Task: estimate the DFT-PBEsol result for TiZrHfBa3O9 in P3m1 ((0001) plane strained biaxially by +1%).
Answer: mean atomic volume 14.0 A^3/atom

Task: estimate the vdW-DF-cx result for Cu3Si in I4/mmm.
Answer: mean atomic volume 11.7 A^3/atom

Q: What does SevenNet-0+D3(BJ) (machine-learned potential) give for GeInSbSe in P3m1?
A: The mean atomic volume is 28.5 A^3/atom.

Task: estimate the HISS result for chalcopyrite-type SnZnSb2.
Answer: mean atomic volume 31.1 A^3/atom

Q: What does DFT-r2SCAN give for RhF3 in R-3c?
A: The mean atomic volume is 11.7 A^3/atom.
When RhF3 (R-3c) is measured, the volume is 11.64 Å³/atom (diffraction).

Q: What does DFT-HSE06 give for Al2In2NP3 in Pmm2 (under uniaxial strain of +1.5% in the [010] direction)?
A: The mean atomic volume is 20.0 A^3/atom.

Task: estimate the rev-vdW-DF2 result for antiperovskite SnCa3O.
Answer: mean atomic volume 22.5 A^3/atom
As measured, SnCa3O (Pm-3m) has a volume of 22.59 Å³/atom (diffraction).

Task: estimate the PET-MAD-S 1.6 (machine-learned potential) result for GaKSi in P63/mmc.
Answer: mean atomic volume 26.5 A^3/atom

Task: estimate the DFT-r2SCAN result for Y2ScInN4 in Cmmm (-1.2% biaxial strain in the (001) plane).
Answer: mean atomic volume 13.2 A^3/atom

Q: What does WC give for Zr2BTe in R-3m?
A: The mean atomic volume is 19.2 A^3/atom.

Task: estimate the DFT-PBEsol result for Ba5SSe4 in Immm (under uniaxial strain of +1.6% in the [010] direction).
Answer: mean atomic volume 34.8 A^3/atom

Task: estimate the vdW-DF-cx result for NaK2H2F in Cmcm.
Answer: mean atomic volume 18.9 A^3/atom

Task: estimate the BEEF-vdW result for rutile VO2 in P42/mnm (P = 10 GPa).
Answer: mean atomic volume 9.7 A^3/atom
Experiment gives VO2 (P42/mnm) at ambient pressure a volume of 9.77 Å³/atom (diffraction).

Q: What does DFT-r2SCAN give for BaO in P42/mnm?
A: The mean atomic volume is 27.1 A^3/atom.

Task: estimate the HSEsol result for ZnCdMgTe3 in R3m.
Answer: mean atomic volume 31.6 A^3/atom

Task: estimate the SCAN+rVV10 result for Be4TeO3 in P-43m.
Answer: mean atomic volume 10.3 A^3/atom

Q: What does DFT-r2SCAN give for ZnCdMg6O8 in P4/mmm?
A: The mean atomic volume is 10.0 A^3/atom.

Task: estimate the rev-vdW-DF2 result for WC-type NbN in P-6m2.
Answer: mean atomic volume 10.9 A^3/atom
In experiments on NbN (P-6m2), the volume is 10.44 Å³/atom (diffraction).

Q: What does vdW-DF-C09 give for zinc blende MgSe in F-43m ((001) plane strained biaxially by -0.8%)?
A: The mean atomic volume is 26.5 A^3/atom.

Task: estimate the PET-OMAD-S (machine-learned potential) result for V2HfC2 in R-3m.
Answer: mean atomic volume 11.3 A^3/atom

Task: estimate the r2SCAN+D3(BJ)-ATM+SOC result for AlCuTe2 in Pm.
Answer: mean atomic volume 26.5 A^3/atom

Q: What does DFT-PBEsol give for Mg2STe in P3m1?
A: The mean atomic volume is 27.6 A^3/atom.

Task: estimate the DFT-PBEsol result for Al3PtRu2 in Cmmm (P = 1.5 GPa).
Answer: mean atomic volume 13.3 A^3/atom

Task: estimate the HISS result for Hf4PdZn in Cmmm.
Answer: mean atomic volume 19.7 A^3/atom

Q: What does DFT (LDA) give for cubic ZnS?
A: The mean atomic volume is 18.6 A^3/atom.
As measured, it has a volume of 19.84 Å³/atom (diffraction).

Task: estimate the OFR2 result for Sn2ZrO6 in P-31m.
Answer: mean atomic volume 12.2 A^3/atom

Q: What does SevenNet-0+D3(BJ) (machine-learned potential) give for Ga3Tl3S3Te2Se in P31m?
A: The mean atomic volume is 26.8 A^3/atom.

Q: What does MACE-MPA-0+D3(BJ) (machine-learned potential) give for Ta2CaSrBa2O9 in P-3m1?
A: The mean atomic volume is 14.6 A^3/atom.

Q: What does optB86b-vdW give for Cr7Ge in Pm-3?
A: The mean atomic volume is 11.6 A^3/atom.

Q: What does LAK give for Ga3Cs3Sb2AsH3 in R3?
A: The mean atomic volume is 28.6 A^3/atom.

Q: What does rev-vdW-DF2 give for Pb2HgBr4 in C2/m?
A: The mean atomic volume is 39.0 A^3/atom.

Q: What does DFT-PBEsol give for SrK2GeCl6 in R3?
A: The mean atomic volume is 29.8 A^3/atom.